{"formula": "K2MnS2", "sg": "Ibam", "xc": "PBEsol+U", "largest atomic spin magnetic moment [μB]": 4.492, "measured": "ordered moment 2.279 μB (orthorhombic K2MnS2 type, single crystal, for Mn, 4 K, single-crystal neutron diffraction)"}
{"formula": "CaPdIn4", "sg": "Cmcm", "xc": "DFT-r2SCAN", "unit-cell parameter a [angstrom]": 4.509, "cell parameter along the b axis [angstrom]": 16.73, "unit-cell edge length c [angstrom]": 7.547, "ρ [g/cm^3]": 7.068, "average nearest-neighbour interatomic distance [angstrom]": 2.859}
{"formula": "Mg2NiCd", "sg": "Fm-3m", "case": "on the lattice of Mg2NiCu", "xc": "DFT-r2SCAN", "average nearest-neighbour interatomic distance [angstrom]": 2.656, "⟨d⟩ from the Cd site to its 8 NNs [angstrom]": 2.656}
{"formula": "TaZr2C2", "sg": "P63/mmc", "xc": "DFT-PBEsol", "DOS within ~0.2 eV of EF [states/eV per atom]": 0.431}